DFT results

Calculations on a substitutional C impurity at the N site (next to 2 Ge and 1 Si) in rhombohedral Ge3Si3N8 (R3) (1 in 16) with DFT (PBE) yield a unit-cell edge length a of 9.465 Å, a unit-cell edge length c of 5.856 Å, a mean dopant-site bond length (CN = 3) of 1.881 Å and a relative change in volume per atom of 1.094 %.

With PET-OMat-S (machine-learned potential), we obtain for hexagonal vanadium disilicide a volume of 12.8 Å³ per atom. In the lab, it shows a volume of 12.82 Å³/atom (diffraction).

With DFT (PBEsol), we obtain for a substitutional N impurity at the C site in tetragonal Si3C2Ge (I-4m2) (10% N) a unit-cell edge length a of 3.156 Å, a unit-cell edge length c of 15.67 Å, a mean dopant-site bond length (CN = 4) of 1.891 Å and a relative change in volume per atom of -1.527 %.

Calculations on a neutral Hf vacancy in HfNbCN (R3m) (28-atom cell, from the pure elements) with PET-OMAD-S (machine-learned potential) yield a defect formation energy of 4.64 eV.

With DFT (PBE), we obtain for Nb3CN2 (I4/mmm) (remark: doubtful: it includes the strain energy of another functional's geometry) a formation energy from the elements of -0.91 eV atom⁻¹.

Calculations on a (010)-oriented monoclinic intermetallic TaNbAl6 surface (C2/m) (9.6 Å film) with optB88-vdW yield an electron work function of 4.64 eV.

Calculations on HfMoN2 (P-6m2) with DFT (r2SCAN) yield a unit-cell edge length a of 3.619 Å, a unit-cell edge length c of 4.432 Å, a ρ of 9.994 g/cc, a mean nearest-neighbour distance of 2.089 Å and a shortest interatomic distance of 2.089 Å.

Calculations on a (110)-oriented cubic platinum surface (Fm-3m) (4.2 Å film) with RPBE+SOC (remark: doubtful: it includes the strain energy of another functional's geometry) yield an E_surf of 1.61 J m-2. In the lab, Pt (Fm-3m) shows a mean surface energy of 2.28 J/m² (at the melting point).

With DFT (LDA), we obtain for TiMoAlC (P-6m2) a unit-cell edge length a of 2.989 Å and a unit-cell edge length c of 13.37 Å.

With hybrid DFT (HSE06), we obtain for the (11-20) surface of Al2NP (P3m1) (6.9 Å film) an electron affinity of 3.40 eV.

Calculations on the (010) surface of FeCoB2 (Amm2) (7.2 Å film) with SevenNet-0 (machine-learned potential) yield an E_surf of 2.43 J m-2.

With DFT (PBE), we obtain for a (0001)-oriented film of elemental iron (about 10 Å thick, with Ru for the outermost Fe) a net magnetic moment μ of 0.00 μB per atom.

With DFT (PBE), we obtain for TiNbInC (P-6m2) a formation energy from the elements of -0.62 eV atom⁻¹.

Calculations on the (110) surface plane of tetragonal TiTaO4 (titanium tantalum oxide) (I41md) (7.1 Å film) with DFT (PBE) yield an E_surf of 0.82 J m-2.

With PBE+D3(BJ), we obtain for HfSnSe2S2 (Cm) a ρ of 6.026 g/cc, a mean nearest-neighbour distance of 2.605 Å, a unit-cell edge length a of 24.92 Å, a cell length b of 3.708 Å, a unit-cell edge length c of 6.406 Å and a β (conventional cell) of 104.8 deg.

Calculations on Sb substituting for Se in ZrSSe (P-6m2) (1 in 8) with SevenNet-0 (machine-learned potential) (remark: doubtful: it includes the strain energy of another functional's geometry) yield an energy of substitution of 2.22 eV.